Ag2GaInS4 (I-4, tetragonal), at p = 2 GPa by PET-OMAD-S (machine-learned potential) -> average volume per atom 21.8 Å3/atom
rock-salt yttrium nitride (Fm-3m, cubic) by PET-OMat-S (machine-learned potential) -> average volume per atom 14.7 Å3/atom [experimental value: volume 14.65 Å³/atom (diffraction)]
MoN2Ta (P-6m2, hexagonal), at p = 4 GPa by BLYP -> average volume per atom 10.8 Å3/atom
ordered Ge0.75Si0.25 (P-6m2, hexagonal), under uniaxial strain of +1% in the [0001] direction by PET-OMAD-S (machine-learned potential) -> average volume per atom 22.1 Å3/atom